1. tetragonal Nb₅Ni₄P₄ in I4/m: r2SCAN meta-GGA net magnetization 0.0 Bohr magnetons per atom
2. triclinic Na₄TeO₅ in P-1: the RPA on the volume (on PBEsol's orbitals) volume in the random-phase approximation 12.26 Å³ per atom [observed: volume = 11.88 Å³/atom (diffraction)]
3. monoclinic AgInTeSe(010) in Cc: r2SCAN+rVV10 VBM depth below vacuum 5.6 eV
4. rhombohedral AgBiTe₂ in R-3m: derived from the RPA on the volume (on r2SCAN's orbitals) RPA mass density 8.18 g cm⁻³ [observed: AgBiTe2 (phase not stated): density = 8.14 g/cm³ (X-ray density)]
5. MgBeSi2P4 in I-4: LAK theoretical density 2.34 g cm⁻³, E_hull (compound itself excluded from the hull) 52 meV atom⁻¹
6. elpasolite Rb₂NaYF₆ in Fm-3m: HSE06 hybrid DFT calculated energy gap 8.8 eV
7. monoclinic AgGaMo₂O₈ in C2/c, species: H2O: r2SCAN meta-GGA exothermicity of the H₂O uptake reaction 0.82 eV per molecule, first-step gravimetric H₂O capacity 2.2 %
8. tetragonal ScIn(211) in P4/mmm: r2SCAN meta-GGA surface energy per unit area 1.2 J m⁻²
9. tetragonal KNb₄O₅F in P4/mmm: r2SCAN meta-GGA volume per atom 13 Å³ per atom [observed: volume = 13.15 Å³/atom (diffraction)]
10. tetragonal MnCo₅Ga₂ in P4/mmm: r2SCAN meta-GGA formation energy -0.2 eV per atom
11. tetragonal Ga₂GeSe in I-42d: r2SCAN+rVV10 volume per atom 23 Å³ per atom
12. rutile GeO2 in P42/mnm: HSE06 hybrid DFT calculated energy gap 3.7 eV [observed: band gap = 4.68 eV (rutile, 10 K, optical absorption)]
13. orthorhombic CaGa(010) in Cmcm: r2SCAN meta-GGA surface energy per unit area 0.5 J m⁻²
14. Ni₃In₂S₂ shandite: r2SCAN meta-GGA volume per atom 16 Å³ per atom
15. rhombohedral ordered Ba₀.₅Sr₀.₅O in R-3m: diffusion Monte Carlo on cohesion (with LDA's fixed nodes) DMC cohesive energy 5.16 eV per atom
16. Y3Cu in Pnma, (031) surface: r2SCAN meta-GGA electron work function 3.4 eV
17. pyrite-type RuS₂: evGW0 from r2SCAN minimum direct band gap (evGW0) 1.29 eV [observed: smallest direct gap = 1.85 eV]
18. tetragonal tungsten bronze Sr₃Nb₅O₁₅: r2SCAN meta-GGA formation energy -3.1 eV per atom
19. monoclinic Mn₂Al₃Si₂ in Cm: r2SCAN meta-GGA largest local moment 0.94 μB, spontaneous magnetization 0.00 T, spin polarization ratio at the Fermi energy (absolute value) 0.00 %, magnetic energy difference ΔE = E_other − E_FM (lowest-energy other order) -8.8 meV per magnetic atom
20. trigonal CaMg₂P₂ in P-3m1: derived from diffusion Monte Carlo on cohesion (with LDA's fixed nodes) and from the RPA on formation and cohesion (on r2SCAN's orbitals) RPA underestimation of the cohesive energy 0.09 eV per atom
21. monoclinic LiCa₂Si₂ in C2/m, compare: mixture: PBEsol against the same mixture relaxed again PBEsol energy relative to the mixture of competing phases 35 meV atom⁻¹
22. orthorhombic ordered Sr₀.₅Ca₀.₅CO₃ in Pmc2₁: r2SCAN meta-GGA theoretical density 3.41 g cm⁻³, E_hull (compound itself excluded from the hull) 7 meV atom⁻¹, crystal binding energy relative to isolated atoms 6.06 eV per atom
23. cubic Ta₂NbOs(331) in Fm-3m: r2SCAN meta-GGA surface energy per unit area 3.1 J m⁻²
24. orthorhombic Hf₃Co₂Si₃ in Cmcm: PBEsol+DMFT at 600 K with a fixed double counting magnetic-ion character at the poorer band edge in DMFT, set to 0 if gapless or if a wide band determines the gap 0.00 %
25. rhombohedral Li₅Ti₃S₈ in R-3m: r2SCAN meta-GGA rigidity modulus 41.4 GPa, E 101 GPa
26. orthorhombic CuFeO(PO₄) in Pnma: r2SCAN meta-GGA altermagnetic (AM) stabilisation energy ΔE = min(E_non-AM) − min(E_AM) -20.6 meV per magnetic atom
27. tetragonal Sc₂MoO₆ in P4₂/mnm: HSE06 hybrid DFT calculated direct gap E_g^dir 3.08 eV
28. trigonal Sc₃Cu₂Ga in P-3m1: r2SCAN meta-GGA net magnetization 0.0 Bohr magnetons per atom
29. Hg2ZnTeS2 in Cmc21: r2SCAN+rVV10 formation energy -0.4 eV per atom
30. monoclinic Y2O3 in C2/m: r2SCAN meta-GGA volume per atom 14 Å³ per atom [observed: Y2O3 (Ia-3): volume = 14.81 Å³/atom (diffraction)]
31. Cd2GeO4 in Fd-3m, (110) surface: r2SCAN meta-GGA surface energy per unit area 0.8 J m⁻²
32. monoclinic CaV₃O₈ in Cm: r2SCAN meta-GGA formation energy -2.7 eV per atom